DFT results

Q: What does HSE06+D3(BJ) give for C13H17F2N5O2Pt (space group P-1, no. 2)?
A: The calculated lowest direct band-gap energy E_dir is 2.631 eV and the harmonic mean of the directional hole effective masses is 1.016 mₑ.

Task: estimate the rMS-RPBEl result for ZnCo2W (space group P4/mmm, no. 123).
Answer: N(E) within ~0.2 eV of EF 0.643 states/eV per atom and Fermi velocity averaged over the Fermi surface 4.503 10⁵ m/s

Task: estimate the SevenNet-0 (machine-learned potential) result for AlSe2 (space group P-3m1) (remark: doubtful: it includes the strain energy of another functional's geometry).
Answer: total energy with respect to the P1 structure 107.3 meV atom⁻¹

Q: What does PBEsol+DMFT give for Ti2MgO4 (space group Cmcm, no. 63)?
A: The largest long-lived d-shell local moment in the paramagnetic state is 0.200 Bohr magnetons, the max. instantaneous d moment is 1.341 Bohr magnetons and the ratio of the quasiparticle effective mass to the band mass is 1.421.

Q: What does r2SCAN meta-GGA give for Ru3Mo2C2N3 (space group R3m) (at 16 GPa) (remark: doubtful: the average over energy may be far from the value at the Fermi level itself, and can even change the other way)?
A: The N(E) within ~0.2 eV of EF is 0.472 states/eV per atom.

Q: What does r2SCAN meta-GGA give for TaTiC (space group R3m)?
A: The N(E) within ~0.4 eV of EF is 0.606 states/eV per atom.

Task: estimate the DFT (PBEsol) result for Zr3IrCoNiAl3 (space group P-6) (+3.6% biaxial strain in the (0001) plane) (remark: doubtful).
Answer: energy difference ΔE with respect to the unstrained lattice 16.26 meV atom⁻¹

Q: What does r2SCAN meta-GGA give for Bi2ZnNb6 (space group P-62m, no. 189)?
A: The density ρ is 9.816 g/cc, the average distance from each atom to its closest neighbor is 2.687 Å, the length of lattice vector a is 7.582 Å, the lattice parameter c is 3.537 Å and the first-shell ⟨d⟩ at the Nb site is 3.043 Å.

Q: What does SevenNet-l3i5 (machine-learned potential) give for Zr2TiCu3 (space group P4/mmm)?
A: The G_VRH is 29.89 GPa, the VRH Young's modulus is 82.88 GPa, the c11 is 140.8 GPa, the c12 is 116.5 GPa, the c13 is 109.7 GPa and the c33 is 139.8 GPa.

Q: What does r2SCAN+rVV10 give for Au4Pt (space group Immm, no. 71)?
A: The heat of formation is 0.02 eV per atom.

Task: estimate the SCAN result for Al6Pt5 (space group Immm, no. 71) (on the lattice of Ni5Al6) (remark: doubtful: the average over energy may be far from the value at the Fermi level itself, and can even change the other way).
Answer: N(E) within ~0.4 eV of EF 0.289 states/eV per atom

Q: What does SCAN give for Co3Fe2Ge (space group P-3m1, no. 164)?
A: The volume per atom is 11.4 Å³/atom.

Task: estimate the DFT (PBEsol) result for PtCo3Al (space group Imm2) (on the lattice of PtCu3Al).
Answer: magnetization M 0.93 μB/atom

Task: estimate the DFT (PBEsol) result for ordered Cd0.5Zn0.5PbO2 (space group Imm2, no. 44).
Answer: calculated lowest direct band-gap energy E_dir 1.329 eV

Task: estimate the r2SCAN meta-GGA result for La3Ru2Ga3 (space group C2/m).
Answer: volume per atom 23.5 Å³/atom

Experiment gives unstrained InN (zincblende, F-43m) a band gap of 0.61 eV (direct).
Q: What does HSE06 hybrid DFT give for zincblende indium(III) nitride (+6.75% shear strain between [110] and [001])?
A: The calculated bandgap is 0.36 eV.

Task: estimate the RPA@r2SCAN result for infinite-layer CuSrO2 (remark: doubtful: it includes the strain energy of another functional's geometry).
Answer: heat of formation -1.91 eV per atom

Task: estimate the DFT (PBEsol) result for RhMnZrGe (space group F-43m, no. 216) (on the lattice of TiMnRhGe).
Answer: G_VRH 119.6 GPa, VRH Young's modulus 319.2 GPa, c11 486.6 GPa, c12 239.2 GPa and c44 116.9 GPa

Q: What does PET-OMat-S (machine-learned potential) give for ReV (space group P2_1/m, no. 11)?
A: The heat of formation is -0.27 eV per atom.

In the lab, unstrained C (R-3m) shows a volume of 8.74 Å³/atom (diffraction).
Task: estimate the r2SCAN+rVV10 result for rhombohedral graphite (C) (space group R-3m) (+1.5% uniaxial strain along [11-20]).
Answer: volume per atom 8.9 Å³/atom

Task: estimate the HSE06 hybrid DFT result for CaAs (space group P-62m, no. 189) (-1% uniaxial strain along [0001]).
Answer: calculated bandgap 0.43 eV

Q: What does HSE06 hybrid DFT give for PbMg3SrN4 (space group P-1, no. 2) (P1 order with 27% unlike pairs) (remark: doubtful: a label or description may not fit the structure that was computed)?
A: The calculated bandgap is 1.55 eV.

Q: What does HSE06 hybrid DFT give for InMgF5 (space group C2/c, no. 15)?
A: The volume per atom is 13.2 Å³/atom.

Task: estimate the HSE06 hybrid DFT result for Hg2Zn3SSe4 (space group R3m).
Answer: calculated lowest direct band-gap energy E_dir 0.851 eV